First-principles data

According to r2SCAN+rVV10, GeSe (germanium(II) selenide) (R-3m, No. 166) has an atomic volume of 23.7 Å3/atom. When GeSe (Pnma) is measured, the volume is 22.91 Å³/atom (diffraction). According to r2SCAN+D3(BJ), C2Cl4S2 (P21/c, No. 14) (at a pressure of 1.5 GPa) has a wavenumber of the lowest-lying optical phonon at the Brillouin zone centre (negative if imaginary) of 33.85 cm⁻¹. According to r²SCAN, Mg3Zn3S2Se2Te2 (P1, No. 1) has an atomic volume of 25.3 Å3/atom. According to WC, L12 TiCo3 (Pm-3m, No. 221) ((001) biaxial strain, ε∥ = +1.5%, ε⊥ = 0) has an electronic density of states near the Fermi level (within about 0.2 eV) of 1.111 states/eV per atom, an avg. Fermi velocity vF of 2.368 10⁵ m/s, an electron spin polarization in an energy window around EF of -84.91 % and a largest local magnetic moment (spin contribution) of 1.181 μB. At the HSE level, ScBi2SbS6 (P1, No. 1) (uniaxially strained by +2.4% along [001]) shows a calculated minimum direct energy gap of 2.514 eV. At the r²SCAN level, Ta3Ir (Pm-3n, No. 223) shows an electron-phonon coupling strength λ of 0.215 and a conduction-electron mean free path at 300 K of 11.89 nm. At the r²SCAN level, Al2NP (Pmn21, No. 31) (remark: doubtful) shows a conduction-band effective mass of 0.29 m_e. At the GGA-PBEsol level, Bi2O2Se (bismuth oxyselenide) (I4/mmm, No. 139) shows a second-order elastic constant C44 of 21.22 GPa, a νH of 0.319, a longitudinal wave speed cL in a polycrystal of 3.743 km s⁻¹, a shear sound speed (polycrystalline) of 1.928 km s⁻¹ and an elastic Debye temperature θD of 244.1 K. As measured, Bi2O2Se (I4/mmm) has a Poisson's ratio of 0.36, a longitudinal speed of sound of 3541 m/s and a transverse speed of sound of 1637 m/s.